Q: What does r2SCAN give for In₃Ag₂IrY₃ [P6̄2m, No. 189]?
A: The unscreened Drude plasma frequency ħω_p is 3.46 eV, the lowest bare plasma energy over all polarisations is 2.75 eV, the lowest-energy plasmon is 12.45 eV, the opaque-surface solar absorptance α_sol is 45 %, the visible transmittance T_vis at a film thickness of 10 nm is 26 % and the hyperbolic bandwidth is 0.00 eV.

Experimentally, AuCa2N (Cmcm) has a volume of 19.89 Å³/atom (diffraction).
Task: estimate the r2SCAN result for AuCa₂N [R3̄m, No. 166].
Answer: mean atomic volume 20.1 Å³/atom

Task: estimate the r2SCAN result for Mn6Co5Zn [Cmmm].
Answer: mean atomic volume 12.2 Å³/atom

Task: estimate the r2SCAN result for TbWB4 [Pbam].
Answer: electron mass parallel to the c-axis 0.37 m_e, effective mass of electrons along the crystallographic a axis 0.50 m_e and me* along b 0.77 m_e